First-principles data

alpha-titanium in P6$_{3}$/mmc (-1.2% biaxial strain in the (10-10) plane) was studied in DFT-r2SCAN, where its atomic volume equals 17 A^3/atom. When unstrained Ti (P63/mmc) is measured, the volume is 17.66 Å³/atom (diffraction). CaPbMo$_{2}$O$_{8}$ in I-4 was studied in DFT-PBEsol, where its linear birefringence (e-ray index minus o-ray index) equals -0.056. Within DFT-r2SCAN, PdNiGe2Si2 in R-3m is found to have an average DOS within approximately ±0.2 eV of the Fermi level of 0.332 states/eV per atom. AuPt$_{2}$ in C2/m (on the lattice of AuCu2) was studied in DFT-PBEsol (remark: doubtful), where its average DOS within approximately ±0.4 eV of the Fermi level equals 1.038 states/eV per atom. IrCuAl$_{2}$ in Fm-3m was studied in DFT-HSE06, where its C$_{44}$ equals 111.5 GPa and its isotropic Poisson ratio (VRH) equals 0.358. Within DFT-r2SCAN, LaRh$_{2}$B$_{2}$O in I4/mmm (+1.5% shear strain between [110] and [001]) is found to have an average DOS within approximately ±0.2 eV of the Fermi level of 0.336 states/eV per atom, an E$_{strained}$ − E$_{unstrained}$ of 0.823 meV atom⁻¹ and a shearing stress of 1.383 GPa. Within DFT-r2SCAN, ZrCo2BSi in I4mm is found to have a ρ(300 K) of 18 μΩ·cm. W$_{2}$SiP in P4mm was studied in rVV10, where its formation energy equals -0.2 eV/atom. Within DFT (LDA), CsYIn$_{2}$I$_{6}$ in R3 is found to have an electron effective mass of 1.54 m₀. Within PET-OMat-S+D3(BJ) (machine-learned potential), Sc$_{3}$BrCl$_{2}$I$_{6}$ in Cm is found to have an atomic volume of 40 A^3/atom. Pb2AlNbO6 in Fm-3m (+2.4% shear strain between [001] and [110]) was studied in DFT-HSE06, where its calculated E$_{g}$^dir equals 3.654 eV. PtAu$_{5}$ in C2/m was studied in LDA (VWN), where its average DOS within approximately ±0.2 eV of the Fermi level equals 0.340 states/eV per atom. BaCaAu$_{2}$P$_{2}$ in P-3m1 was studied in DFT-PBEsol, where its B$_{0}$ equals 72 GPa. rhombohedral CsI2In in R-3m, no. 166 was studied in PET-MAD-S 1.6 (machine-learned potential), where its formation energy equals -1.2 eV/atom. Within PET-OMat-S (machine-learned potential), TiVTaS$_{6}$ in P3m1 (remark: doubtful: it includes the strain energy of another functional's geometry) is found to have a formation energy of -1.0 eV/atom. TiB3N4 in Pm was studied in PBEsol+DMFT, where its calculated electronic band gap equals 0.0 eV. Within DFT-PBEsol, Ba$_{3}$Sc$_{2}$O$_{6}$ in I4/mmm is found to have an orientationally averaged refractive index in the long-wavelength limit of 2.094 and a linear birefringence (e-ray index minus o-ray index) of 0.012. Within PBEsol+SOC, NdFeSi3 in I4mm is found to have an average DOS within approximately ±0.2 eV of the Fermi level of 1.422 states/eV per atom, a maximum site-projected spin moment of 2.848 μ_B and a largest magnitude of the atomic orbital moment μ$_{L}$ of 1.970 μ_B. Na$_{2}$Au$_{2}$Se$_{3}$S in Amm2 was studied in DFT-HSE06, where its electron effective mass equals 0.59 m₀. Within DFT-r2SCAN, rubidium tetrachlorozincate (Rb$_{2}$ZnCl$_{4}$) in I4/mmm is found to have a hole effective mass m$_{h}$* harmonically averaged over directions of 0.944 m₀. Within DFT-PBEsol, Al2SSe2 in C2/m is found to have an atomic volume of 20 A^3/atom. BeZnTe2 in I-42d was studied in WC, where its hole effective mass m$_{h}$* harmonically averaged over directions equals 0.249 m₀. Ti$_{2}$AgNiAl$_{2}$ in P-6m2 was studied in PET-OMat-S (machine-learned potential), where its formation energy equals -0.3 eV/atom. VNiSb in F-43m (at 2.5 GPa) was studied in PBEsol+SOC, where its magnetic moment per atom equals 0.7 μ_B/atom.